{"compound": "C34H20F4O2", "space_group": "P-1, triclinic", "system": "at 1.5 GPa", "method": "HSE06+D3(BJ)", "volume [Å^3/atom]": 9.1, "experiment": "C34H20F4O2 (P-1) at ambient pressure: volume 10.09 Å³/atom (93 K, diffraction)"}
{"compound": "C18H10Cl2O2S2", "space_group": "P-1, triclinic", "system": "at 4 GPa", "method": "r2SCAN+D3(BJ)", "volume [Å^3/atom]": 9.3, "experiment": "C18H10Cl2O2S2 (P-1) at ambient pressure: volume 11.20 Å³/atom (130 K, diffraction)"}